Computed values

With r2SCAN meta-GGA, we obtain for Pd4CuGaP (P4/mmm) a shear modulus of 49 GPa and a Young's modulus of 135 GPa.

With r2SCAN meta-GGA, we obtain for RbDyO2 (R-3m) an elongation of the equilibrium shape of 1, a flatness of the equilibrium shape of 1.11, a share of the equilibrium shape on its main form of face of 82 %, a mean surface energy of the equilibrium shape of 0.59 J/m², a formation energy of a 5 nm particle of -2.885 eV per atom and a sphericity of the equilibrium shape of 0.846.

Calculations on BaLa2ZnO5 (I4/mcm) with r2SCAN meta-GGA yield a density of 6.74 g/cm³, an energy above competing phases of -18 meV/atom and a cohesive energy of 5.91 eV/atom.

Calculations on CNS2F5 (P-1) with r2SCAN+rVV10 yield a volume of 14 Å³/atom. As measured, it has a volume of 15.72 Å³/atom (diffraction).

Calculations on a (1 0 3)-oriented surface of CaPd5As2 (Immm) with r2SCAN meta-GGA yield a work function of 4.5 eV.

Calculations on ordered Mg0.2Cd0.8O (P3m1) with r2SCAN meta-GGA yield a bulk modulus of 109 GPa.

Calculations on CdInAsS (R3m) with r2SCAN+rVV10 yield an energy of formation of -0.6 eV/atom.

With the study of a defect (r2SCAN, along one configuration coordinate), we obtain for a Cr-on-Ga substitution (Cr_Ga) in monoclinic Ga2O3 a width of the defect's emission band at half its height, at 300 K of 0.64 eV and a defect's Huang-Rhys factor of 10.1.

With r2SCAN+rVV10, we obtain for a (1 0 0)-oriented surface of U(C2O4)2·2H2O (C2/c) an ionization energy of 5.3 eV.

With r2SCAN+rVV10, we obtain for ordered Mg0.5Hg0.5Te0.75Se0.25 (C2) a net moment of 0.0 μB/atom.

Calculations on Ti2TaC3 (Immm) with r2SCAN meta-GGA yield a shear modulus of 219 GPa and a Young's modulus of 524 GPa.

With r2SCAN meta-GGA, we obtain for KAg6Se4 (I4/mmm) a density of 6.48 g/cm³, an energy above competing phases of 26 meV/atom, a cohesive energy of 2.87 eV/atom and a states at Fermi level of 0.36 per eV per atom.

With HSE06 hybrid DFT, we obtain for Pt15MoSe16 (Fmm2) a calculated band gap of 0.7 eV.

Calculations on CeAg3Te3 (R-3) with r2SCAN+rVV10 yield a density of 7.11 g/cm³, an energy above competing phases of 12 meV/atom and a cohesive energy of 3.73 eV/atom.

Calculations on Ca6Pb5 (Immm) with r2SCAN+rVV10 yield a shear modulus of 18 GPa and a Young's modulus of 45 GPa.

Calculations on In24ReAs7Se24 (P1) with r2SCAN+rVV10 yield an energy of formation of -0.5 eV/atom.